Calculated properties

At the r2SCAN level, Rb₂K₆Hg₃O [C2/m] shows a volume of 46.2 Å³ per atom.
According to r2SCAN, BaZn₂In [R3m] has a volume of 27.3 Å³ per atom.
At the r2SCAN level, CsTlMo2O8 [P-3m1] shows a volume of 20.9 Å³ per atom.
At the r2SCAN level, KNaLiPS₄ [I4̄] shows a volume of 22.9 Å³ per atom.
In the lab, PrPt5 (P6/mmm) shows a volume of 18.10 Å³/atom (diffraction). At the r2SCAN level, PrPt₅ [P6/mmm] shows a volume of 18.5 Å³ per atom.
According to r2SCAN+rVV10, SrMnGe2S6 [C2/c] has a volume of 24.7 Å³ per atom.
In the lab, Eu2Zn2P3 (C2/m) shows a volume of 21.38 Å³/atom (200 K, diffraction). According to r2SCAN, Eu2Zn2P3 [C2/m] has a volume of 20.7 Å³ per atom.
At the r2SCAN level, Y3Pt2Zn3 [P-62m] shows a volume of 21.0 Å³ per atom.
At the r2SCAN level, Ti₈AlGe₂ [C2/m] shows a volume of 16.6 Å³ per atom.
At the r2SCAN+rVV10 level, RbCuCrTe₂Se [P2₁/m] shows a volume of 27.2 Å³ per atom.
At the r2SCAN level, Na₂CuPdF₈ [Cmmm] shows a volume of 13.1 Å³ per atom.
According to r2SCAN+U, Mg6MnO8 [Fm-3m] has a volume of 9.8 Å³ per atom.
According to r2SCAN, WFe5Ir6 [Immm] has a volume of 13.6 Å³ per atom.
According to r2SCAN+U, Np(SO₄)₂ [C2/m] has a volume of 11.8 Å³ per atom.
According to r2SCAN, PdPtCuGe [F4̄3m] has a volume of 14.0 Å³ per atom.
According to r2SCAN, TiAuZn [P6̄m2] has a volume of 16.1 Å³ per atom.